Calculated properties

Cd₂GaAl in No. 12 was studied in DFT-r2SCAN (remark: without LO-TO splitting), where its highest zone-center phonon equals 195 cm-1.

InCdGaF₆ in No. 149 (+3.6% (0001) biaxial strain) was studied in DFT-r2SCAN (remark: without LO-TO splitting), where its highest zone-center phonon equals 493 cm-1.

Within DFT-PBEsol, BaVPO6 in P312 (remark: without LO-TO splitting) is found to have a highest zone-center phonon of 764 cm-1.

Within DFT-r2SCAN, HfPt3Zr4N2 in Fmmm (remark: without LO-TO splitting) is found to have a highest zone-center phonon of 755 cm-1.

Within DFT-PBEsol, AlHfBi in No. 129 (at the lattice parameters of MgHfBi) (remark: without LO-TO splitting) is found to have a highest zone-center phonon of 236 cm-1.

Ta₃W₄Nb in No. 25 was studied in DFT-PBEsol (remark: without LO-TO splitting), where its highest zone-center phonon equals 262 cm-1.

TiNiGa in No. 189 (+0.5% (101̄0) biaxial strain) was studied in DFT-PBEsol (remark: without LO-TO splitting), where its highest zone-center phonon equals 271 cm-1.

TiOsAl₂ in No. 216 was studied in BEEF-vdW (remark: without LO-TO splitting), where its highest zone-center phonon equals 374 cm-1.

Experiment gives unstrained P (orthorhombic A17 black phosphorus, Cmce) a highest zone-centre phonon of 467 cm⁻¹ (Raman). black phosphorus (uniaxial [100] strain of -0.75%) was studied in DFT (LDA) (remark: without LO-TO splitting), where its highest zone-center phonon equals 470 cm-1.

Within HSE06+D3(BJ), SiSTe in No. 166 (remark: without LO-TO splitting) is found to have a highest zone-center phonon of 449 cm-1.

Within DFT (LDA), CuTlSe₂ in No. 122 (remark: without LO-TO splitting) is found to have a highest zone-center phonon of 226 cm-1.

Hf₄LiCu in No. 65 was studied in PET-OMat-S (machine-learned potential) (remark: without LO-TO splitting), where its highest zone-center phonon equals 409 cm-1.

In2Al2P3As in P-4m2 was studied in DFT-PBEsol (remark: without LO-TO splitting), where its highest zone-center phonon equals 412 cm-1.

CoPt₅ in No. 123 was studied in EAM (force field) (remark: without LO-TO splitting), where its highest zone-center phonon equals 233 cm-1.

Sn₃Si₂ in No. 44 (uniaxial [010] strain of -0.5%) was studied in SevenNet-l3i5 (machine-learned potential) (remark: without LO-TO splitting), where its highest zone-center phonon equals 403 cm-1.

In₃ScO₆ in No. 148 was studied in DFT-r2SCAN (remark: without LO-TO splitting), where its highest zone-center phonon equals 672 cm-1.